First-principles data

MS2 predicts that Nb3Al5 (space group Cmmm) has an atomic volume of 16.2 A^3/atom.
r2SCAN predicts that rock-salt magnesium selenide has an atomic volume of 20.5 A^3/atom.
PET-MAD-S 1.6+D3(BJ) (machine-learned potential) gives rhombohedral tungsten disulphide (+1.2% (0001) biaxial strain) an atomic volume of 18.2 A^3/atom. In experiments on unstrained WS2 (R3m), the volume is 17.74 Å³/atom (diffraction).
MACE-MPA-0 (machine-learned potential) predicts that Ag3ScCl6 (space group R-3, no. 148) has an atomic volume of 24.8 A^3/atom.